Simulation summary

DFT-PBE gives In1 N3 Sc2 [P-3m1] (pressure: 3 GPa) (remark: without LO-TO splitting) a maximum zone-center phonon frequency (no LO-TO splitting) of 612 cm-1. DFT-PBE gives As1 Be1 Li1 [P6_3/mmc] (lattice parameters set to LiBeSb values) (remark: without LO-TO splitting) a maximum zone-center phonon frequency (no LO-TO splitting) of 407 cm-1. PBE+D3(BJ) gives Bi1 Sb1 Te2 [P3m1] (-3.6% (0001) biaxial strain, out-of-plane dimension fixed) (remark: without LO-TO splitting) a maximum zone-center phonon frequency (no LO-TO splitting) of 175 cm-1. DFT (r2SCAN) predicts that As1 Ga1 In3 N3 [P3m1] (shear strain of +4.5% between the [0001] and [11-20] directions) (remark: without LO-TO splitting) has a maximum zone-center phonon frequency (no LO-TO splitting) of 553 cm-1. PET-MAD-S 1.6 (machine-learned potential) gives Al4 Cu1 Pt1 [P4/mmm] (remark: without LO-TO splitting) a maximum zone-center phonon frequency (no LO-TO splitting) of 376 cm-1. DFT-PBE gives Au5 Sr1 [P6/mmm] (under uniaxial strain of -1.5% in the [0001] direction) (remark: without LO-TO splitting) a maximum zone-center phonon frequency (no LO-TO splitting) of 162 cm-1. PBE+D3(BJ) predicts that 1T-TaSe2 [P-3m1] (-2% biaxial strain in the (0001) plane) (remark: without LO-TO splitting) has a maximum zone-center phonon frequency (no LO-TO splitting) of 276 cm-1. DFT-PBEsol gives cubic K3Sb (pressure: 1.5 GPa) (remark: without LO-TO splitting) a maximum zone-center phonon frequency (no LO-TO splitting) of 130 cm-1. DFT-PBEsol predicts that WC-type NbN [P-6m2] (+1.2% shear strain between [1-100] and [11-20]) (remark: without LO-TO splitting) has a maximum zone-center phonon frequency (no LO-TO splitting) of 548 cm-1. DFT (r2SCAN) predicts that Ge2 Pb1 Sn1 [Pmm2] (remark: without LO-TO splitting) has a maximum zone-center phonon frequency (no LO-TO splitting) of 225 cm-1. DFT-PBE predicts that Ag1 Mg1 Ti1 Tl1 [F-43m] (remark: without LO-TO splitting) has a maximum zone-center phonon frequency (no LO-TO splitting) of 210 cm-1. PET-OMAD-S (machine-learned potential) gives Al3 Cu1 Pt1 [P3m1] (+2% (0001) biaxial strain, out-of-plane dimension fixed) (remark: without LO-TO splitting) a maximum zone-center phonon frequency (no LO-TO splitting) of 350 cm-1. MACE-MPA-0+D3(BJ) (machine-learned potential) predicts that MgZn3S4 [P3m1] (remark: without LO-TO splitting) has a maximum zone-center phonon frequency (no LO-TO splitting) of 367 cm-1. PET-OMat-S (machine-learned potential) gives Ag1 Mo7 [C2/m] (remark: without LO-TO splitting) a maximum zone-center phonon frequency (no LO-TO splitting) of 270 cm-1. DFT-PBEsol predicts that TaW2Nb [Pmmm] (remark: without LO-TO splitting) has a maximum zone-center phonon frequency (no LO-TO splitting) of 256 cm-1. DFT (r2SCAN) predicts that a 2D form of Br3 Cr1 (remark: without LO-TO splitting) has a maximum zone-center phonon frequency (no LO-TO splitting) of 314 cm-1. GFN1-xTB (tight binding) gives zinc-blende GaN [F-43m] (remark: without LO-TO splitting) a maximum zone-center phonon frequency (no LO-TO splitting) of 409 cm-1. In the lab, it shows a highest zone-centre phonon of 552 cm⁻¹. PET-OMAD-S (machine-learned potential) gives Al1 C4 Sn1 Ta6 [P-6m2] (remark: without LO-TO splitting) a maximum zone-center phonon frequency (no LO-TO splitting) of 643 cm-1. PET-OMat-S (machine-learned potential) gives C1 Li1 Ni3 [Pm-3m] (remark: without LO-TO splitting) a maximum zone-center phonon frequency (no LO-TO splitting) of 616 cm-1. DFT-PBE predicts that Al3 As1 P2 [P3m1] (+1.6% biaxial strain parallel to (0001)) (remark: without LO-TO splitting) has a maximum zone-center phonon frequency (no LO-TO splitting) of 420 cm-1. SevenNet-l3i5 (machine-learned potential) gives Al1 N1 (-0.8% biaxial strain parallel to (0001)) (remark: without LO-TO splitting) a maximum zone-center phonon frequency (no LO-TO splitting) of 736 cm-1. In the lab, Al1 N1 (F-43m) shows a highest zone-centre phonon of 646 cm⁻¹ (film, infrared spectroscopic ellipsometry). vdW-DF-cx gives N2 Si1 Zn1 [P-6m2] (remark: without LO-TO splitting) a maximum zone-center phonon frequency (no LO-TO splitting) of 718 cm-1. WC predicts that tetragonal PbTiO3 [P4mm] (+1.5% biaxial strain in the (100) plane, other dimensions held) (remark: without LO-TO splitting) has a maximum zone-center phonon frequency (no LO-TO splitting) of 617 cm-1. Measurements on unstrained PbTiO3 (tetragonal perovskite, P4mm) find a highest zone-centre phonon of 626.8 cm⁻¹ (ceramic, 300 K, unpolarised Raman). GFN1-xTB (tight binding) gives SnSi5 [P-3m1] (on the lattice of GeSi5) (remark: without LO-TO splitting) a maximum zone-center phonon frequency (no LO-TO splitting) of 515 cm-1.